First-principles data

compound  space group  system  theory  remark  highest-frequency Γ mode without LO–TO splitting [cm-1]  experiment
B2 AuZn  Pm-3m  -  GGA-PBE  without LO-TO splitting  129  -
PbFe2SnO6  P4/mmm  -  PET-OMat-S (machine-learned potential)  without LO-TO splitting  567  -
NiAg  R-3m  -  GGA-PBEsol  without LO-TO splitting  264  -
4H-SiC  -  (11-20)-plane biaxial strain: -1%  GGA-PBEsol  without LO-TO splitting  926  unstrained SiC (3-layer polytype, F-43m): highest zone-centre phonon = 795 cm⁻¹ (Raman)
Be3CdS2Se2  R3m  -  PET-OMat-S (machine-learned potential)  without LO-TO splitting  602  -
SrAl2ZrO6  P4/mmm  -  SevenNet-l3i5 (machine-learned potential)  without LO-TO splitting  874  -
ordered W0.5Mo0.5O3  P4mm  -  LDA  without LO-TO splitting  1039  -
PbSnSTe  Pmmn  -  GGA-PBE  without LO-TO splitting  161  -